Computed values

GGA-PBEsol predicts that InCdBr3 [Pnma] has a V/N of 29.0 Å³ per atom. SevenNet-l3i5 (machine-learned potential) predicts that NbAl2W12 [I4/m] has a V/N of 16.2 Å³ per atom. GGA-PBEsol predicts that A15 V3Al has a V/N of 13.4 Å³ per atom. SevenNet-0 (machine-learned potential) gives Fe2Zr3Si4 [C2/m] a V/N of 15.5 Å³ per atom. GGA-PBEsol predicts that wilkmanite (Ni3Se4) [C2/m] has a V/N of 16.0 Å³ per atom. Measurements on it find a volume of 16.79 Å³/atom (diffraction). PET-OMat-S (machine-learned potential) predicts that hexagonal Ta-W-Co compound TaWCo4 [P6_3mc, no. 186] has a V/N of 12.3 Å³ per atom. GGA-PBEsol predicts that CuAuAgIn2Sn [Pmm2] has a V/N of 21.1 Å³ per atom. SevenNet-0 (machine-learned potential) gives orthorhombic Zr3GeO [Cmcm, no. 63] a V/N of 16.9 Å³ per atom. GGA-PBEsol gives orthorhombic Ti-Ir compound TiIr2 [Pnma, no. 62] a V/N of 14.3 Å³ per atom. GGA-PBEsol predicts that tetragonal strontium iridium silicide SrIr2Si2 [P4/nmm, no. 129] has a V/N of 17.3 Å³ per atom. rVV10 gives rhombohedral chromium triiodide a V/N of 34.4 Å³ per atom. GGA-PBEsol predicts that tetragonal silver metaborate [I-42d, no. 122] has a V/N of 9.1 Å³ per atom.